- Ru, at 12 gigapascals: rSCAN volume 13.1 Å³ per atom [measured: Ru (P63/mmc) at ambient pressure: volume 13.57 Å³/atom (diffraction)]
- Cd7ZnS8 [P3m1], +1.6% biaxial strain in the (11-20) plane: LDA volume 24.0 Å³ per atom
- In₃BAs₄ [#160]: PBEsol volume 24.5 Å³ per atom
- InAlZnO₄ [#160]: PBE volume 11.6 Å³ per atom
- Mo₄S₃Se₅ [#156], P3m1 ordering, 15% unlike pairs: GFN1-xTB (tight binding) (remark: doubtful: it relaxed to a cell whose proportions differ from the given one's by over 8%) volume 19.4 Å³ per atom
- SrSc2HfO6 [Imm2], +1.5% biaxial strain in the (001) plane: PBEsol volume 12.7 Å³ per atom
- delta′-NbN [#194], -0.8% uniaxial deformation along [1-100]: MACE-MPA-0 (machine-learned potential) volume 10.9 Å³ per atom [measured: unstrained NbN (P63/mmc): volume 10.55 Å³/atom (diffraction)]
- Cu8VO6 [P63cm]: PBE+U volume 12.8 Å³ per atom
- PtNi₃Si₄ [#6]: PBE volume 13.1 Å³ per atom
- Ru₄GeSi₃ [#146], +2.4% uniaxial deformation along [0001]: PBEsol volume 13.4 Å³ per atom
- HfWCSi [#160], -2% uniaxial deformation along [1-100]: PBEsol volume 13.9 Å³ per atom
- B4N3Sb [P3m1]: PET-OMAD-S (machine-learned potential) volume 8.7 Å³ per atom